Volume: calculated and measured

ZrSe2Cl12 (Fdd2). Calculations give 26.39 Å³/atom with r2SCAN+rVV10. Measurements give 27.26 Å³/atom (diffraction).

NdOCl (P4/nmm). Calculations give 18.62 Å³/atom with r²SCAN, 18.96 Å³/atom with GGA-PBE and 18.61 Å³/atom with HSE. Measurements give 18.25 Å³/atom (diffraction).

C8H8ClNO6 (P-1). Calculations give 9.932 Å³/atom with PET-MAD-S 1.6+D3(BJ) (machine-learned potential), 9.67 Å³/atom with r2SCAN+rVV10 and 10.07 Å³/atom with HSE06+D3. Experiment gives 10.37 Å³/atom (223 K, diffraction).

La2Zn5Sn (Cmcm). Calculations give 21.59 Å³/atom with r²SCAN and 21.26 Å³/atom with r2SCAN+rVV10. Experiment gives 21.76 Å³/atom (200 K, diffraction).

Na5YMo4O16 (I41/a). Calculations give 14.11 Å³/atom with r²SCAN. Measurements give 14.23 Å³/atom (293 K, diffraction).

C5H4O3N2S2 (P-1). Calculations give 10.87 Å³/atom with PET-MAD-S 1.6+D3(BJ) (machine-learned potential), 10.35 Å³/atom with PET-OMAD-S+D3(BJ) (machine-learned potential) and 10.89 Å³/atom with r2SCAN+D3(BJ)-ATM. Experiment gives 11.38 Å³/atom (293 K, diffraction).

C3H6IN3S2 (C2/c). Calculations give 13.25 Å³/atom with r2SCAN+rVV10. In the lab it is 13.44 Å³/atom (150 K, diffraction).

AuBr (P42/ncm). Calculations give 27.45 Å³/atom with MACE-MPA-0+D3(BJ) (machine-learned potential), 27.15 Å³/atom with PBE+D3 and 29.3 Å³/atom with r²SCAN. Experiment gives 28.02 Å³/atom (diffraction).

Hg3(SO4)2(OH)2·H2O (C2/c). Calculations give 11.15 Å³/atom with r2SCAN+rVV10. Experiment gives 11.41 Å³/atom (diffraction).

elpasolite K2LiAlF6. Calculations give 12.7 Å³/atom with SevenNet-0 (machine-learned potential), 11.96 Å³/atom with r²SCAN and 12.71 Å³/atom with GGA-PBE. In the lab it is 12.06 Å³/atom (diffraction).

Ca2PdGe3 (P6/mmm). Calculations give 22.38 Å³/atom with GGA-PBE and 21.85 Å³/atom with r²SCAN. In the lab it is 21.82 Å³/atom (diffraction).

USiS (P4/nmm). Calculations give 20.28 Å³/atom with r²SCAN, 17.98 Å³/atom with GGA-PBEsol and 17.64 Å³/atom with LDA. Experiment gives 19.59 Å³/atom (diffraction).

K2Au2SnS4 (P-1). Calculations give 27.57 Å³/atom with r²SCAN, 29.01 Å³/atom with HSE and 26.61 Å³/atom with GGA-PBEsol. Measurements give 26.85 Å³/atom (diffraction).

Ag3F8 (P21/c). Calculations give 12.97 Å³/atom with r2SCAN+rVV10, 13.58 Å³/atom with r2SCANh and 13.59 Å³/atom with r²SCAN. In the lab it is 13.71 Å³/atom (diffraction).

SrMnBi2 (I4/mmm). Calculations give 30.28 Å³/atom with GGA-PBE, 30.62 Å³/atom with r²SCAN and 29.9 Å³/atom with r2SCAN+rVV10. Experiment gives 30.32 Å³/atom (diffraction).

Li3(N2H4)(BH4)3 (P21). Calculations give 8.18 Å³/atom with r²SCAN. Experiment gives 8.70 Å³/atom (298 K, diffraction).